## H3 In1 O3 in R-3, No. 148
r²SCANh results
a-axis lattice constant: 11.306 Å
c-axis lattice parameter: 6.849 Å

## wolframite-type MgMoO4 in P2/c, No. 13
r²SCAN results
ε_inf: 4.45

## chalcopyrite CdSnP2 in I-42d, No. 122
r²SCAN+rVV10 results
sound velocity, longitudinal: 4.75 km s⁻¹
transverse acoustic velocity: 2.54 km s⁻¹
Debye characteristic temperature: 285 K
expt.: Debye temperature = 264 K (chalcopyrite)

## tetradymite-type Sb2Te2Se in R-3m, No. 166
revPBE results
remark: it relaxed far from the starting structure
volume per atom: 44.1 Å³ per atom
expt.: volume = 30.32 Å³/atom (302 K, diffraction)